{"formula": "RbPbBr3 (rubidium tribromoplumbate)", "sg": "Pnma", "xc": "HSE06", "calculated energy gap [eV]": 2.86}
{"formula": "BiBO3", "sg": "Pna21", "xc": "HSE06", "calculated energy gap [eV]": 4.88}
{"formula": "CsCl-type TlBr", "sg": "Pm-3m", "xc": "HSE06", "calculated energy gap [eV]": 2.46, "experiment": "band gap 2.68 eV (CsCl type)"}
{"formula": "α-BaCu2S2", "xc": "HSE06", "calculated energy gap [eV]": 2.03, "experiment": "band gap 2.3 eV (α)"}
{"formula": "Ca(OH)2 (calcium dihydroxide)", "sg": "P-3m1", "xc": "an optimally tuned hybrid", "calculated energy gap [eV]": 8.19}
{"formula": "La2Ni2In", "sg": "P4/mbm", "xc": "r²SCAN", "calculated energy gap [eV]": 0.00, "experiment": "band gap 0 eV (tetragonal Mo2FeB2 type, metallic, no gap)"}
{"formula": "NaH (sodium hydride)", "sg": "Fm-3m", "xc": "HSE06", "calculated energy gap [eV]": 4.85}
{"formula": "sulvanite-type copper vanadium selenide", "xc": "DD-r2SCANH with spin-orbit coupling", "calculated energy gap [eV]": 1.73}
{"formula": "AcB3O6", "sg": "C2/c", "xc": "HSE06", "calculated energy gap [eV]": 7.21}
{"formula": "K3BN2", "sg": "P2_1/c", "xc": "HSE06", "calculated energy gap [eV]": 2.77}
{"formula": "RaBaO2", "sg": "R-3m", "xc": "r²SCAN", "calculated energy gap [eV]": 2.30}
{"formula": "ZrCl (zirconium(I) chloride)", "sg": "R-3m", "xc": "vdW-DF-cx", "calculated energy gap [eV]": 0.00}
{"formula": "ThTeF2", "sg": "Cmcm", "xc": "HSE06", "calculated energy gap [eV]": 2.58}
{"formula": "LiBaPt", "sg": "Pnma", "xc": "r²SCAN", "calculated energy gap [eV]": 0.00}
{"formula": "Li2PdO3", "sg": "C2/m", "xc": "GW (G₀W₀@r2SCAN)", "calculated energy gap [eV]": 3.14, "experiment": "band gap 2.29 eV (UV-vis diffuse reflectance)"}
{"formula": "Pt7ThO16", "sg": "P-1", "xc": "r²SCAN", "calculated energy gap [eV]": 0.69}